| Compound | Symmetry | Case | Method | Remark | Result | expt. |
|---|---|---|---|---|---|---|
| KSiH3 | P21/m | on the lattice of RbSiH3 | r2SCAN | - | mean distance to the nearest neighbour 1.816 Å; mean distance from the K site to its 9 nearest neighbours 3.003 Å | - |
| Fr2BaSrF6 | Fm-3m | (111) in-plane biaxial strain of -1% | HISS | without LO-TO splitting | top optical phonon 433 cm⁻¹ | - |
| Al3PAs2 | I-4m2 | +2% biaxial strain in the (001) plane | r2SCAN | - | computed band gap 1.62 eV | - |
| Hg2Zn4TeSSe4 | C2 | [100], [010] shear strain component = +2.4% | r2SCAN | - | lowest optical phonon at the zone centre (negative if imaginary) 20.81 cm⁻¹ | - |
| Re5Ga | Cmmm | - | rev-vdW-DF2 | - | density of states within about 0.2 eV of the Fermi level 0.991 states/eV per atom | - |
| V2Ru3Zn | P4/mmm | -2.4% [001] uniaxial strain | r2SCAN | without LO-TO splitting | top optical phonon 330 cm⁻¹ | - |
| ReCrB2 | Amm2 | - | HSE06 | - | lowest optical phonon at the zone centre (negative if imaginary) 178.6 cm⁻¹ | - |
| Ti2Ni | I4/mmm | (001) in-plane biaxial strain of +1.2% | PET-OMAD-S (machine-learned potential) | without LO-TO splitting | top optical phonon 317 cm⁻¹ | - |
| NaAcPb2Se4 | I4/mmm | - | mTASK | - | computed band gap 1.90 eV | - |
| Ta2Co | I4/mcm | (110) in-plane biaxial strain of +1% | PBEsol | - | computed band gap 0.00 eV | unstrained Ta2Co (C16, I4/mcm): band gap = 0 eV (a metal, no gap) |
| SnPb2CGe2 | I-4m2 | - | PBEsol | - | lattice constant a 4.155 Å; lattice constant c 18.05 Å; density 7.358 g/cm³; mean distance to the nearest neighbour 2.507 Å | - |
| CdZnS2 | P3m1 | (0001) in-plane biaxial strain of +2% | MACE-MPA-0 (machine-learned potential) | - | volume 23.8 Å³ per atom | - |
| SiBr4 | I-42m | - | HSE06+D3 | - | volume 37.6 Å³ per atom | SiBr4 (P21/c): volume = 33.91 Å³/atom (147 K, diffraction) |
| Ti2Ni2Ga | Cmmm | - | SevenNet-l3i5 (machine-learned potential) | doubtful: it relaxed to a cell whose proportions differ from the given one's by over 8% | bulk modulus 146 GPa | - |
| Mg3HgTe4 | P-43m | +1.5% [001] uniaxial strain | LDA | - | computed band gap 1.00 eV | - |
| orthorhombic CuGeO3 | Pmma | - | CHGNet 0.3.0+D3(BJ) (machine-learned potential) | not the ground state | volume 11.8 Å³ per atom | volume = 11.98 Å³/atom (diffraction) |
| Ca2Ga2S5 | P-3m1 | - | rVV10 | - | elastic constant C13 21.49 GPa; elastic constant C33 62.93 GPa; elastic constant C44 15.84 GPa; Poisson's ratio (Hill average) 0.285 | - |
| MgHfBi | P4/nmm | - | r2SCAN | - | lattice constant a 4.354 Å; lattice constant c 7.559 Å; density 9.541 g/cm³; mean distance to the nearest neighbour 3.022 Å | - |
| RbTlS | P3m1 | - | PBEsol+D3 | - | energy of formation -0.88 eV per atom | - |
| MgAl2Te4 | R-3m | - | PET-OMat-S+D3(BJ) (machine-learned potential) | - | lowest optical phonon at the zone centre (negative if imaginary) 29.28 cm⁻¹ | - |
| YTlSTe | R3m | - | HSE06 | without LO-TO splitting | top optical phonon 221 cm⁻¹ | - |
| ZrPd3 | I4/mmm | - | EAM (force field) | - | volume 17.1 Å³ per atom | ZrPd3 (P63/mmc): volume = 15.74 Å³/atom (diffraction) |
| YCuInAl4 | P4/mmm | - | PBEsol | - | lowest optical phonon at the zone centre (negative if imaginary) 91.40 cm⁻¹; resistivity from phonons at 300 K (in the basal plane) 15.60 μΩ cm; resistivity from phonons at 300 K (along c) 24.46 μΩ cm; electron-phonon coupling constant λ 0.422; electrons' mean free path at 300 K 8.187 nm | - |
| PbCdSe2 | R3m | - | MS-PBEl | doubtful: it includes the strain energy of another functional's geometry | energy of formation -0.45 eV per atom | - |
| VNb3 | Fm-3m | same cell size and shape as TiNb3 | PBEsol | - | density of states within about 0.2 eV of the Fermi level 1.637 states/eV per atom; mean Fermi velocity 4.325 10⁵ m/s; Drude plasma energy (mean over directions) 7.861 eV; resistivity times mean free path, ρλ (mean over directions) 4.214 10⁻¹⁶ Ω m² | - |
| SiGe7 | P-4m2 | at p = 8 GPa | HSE06 | - | change in volume -8.287 % | - |
| MnPbSeTe | P4mm | - | TM | not the ground state; doubtful: it includes the strain energy of another functional's geometry | energy of formation -0.25 eV per atom | - |
| BaMg2Sb2O8 | R-3 | same cell size and shape as BaMg2As2O8 | PBEsol | - | computed smallest direct gap 2.184 eV | - |
| Sc2SeS | R-3m | - | LDA | - | volume 17.8 Å³ per atom | - |
| WNi3 | Pm-3m | - | r2SCAN | - | lattice constant a 3.612 Å; density 12.69 g/cm³; mean distance to the nearest neighbour 2.554 Å | - |
| YNi2In | R-3m | - | BLYP | - | energy of formation -0.40 eV per atom | - |
| Ba2TaO4 | I4/mmm | - | r2SCAN | without LO-TO splitting | top optical phonon 543 cm⁻¹ | - |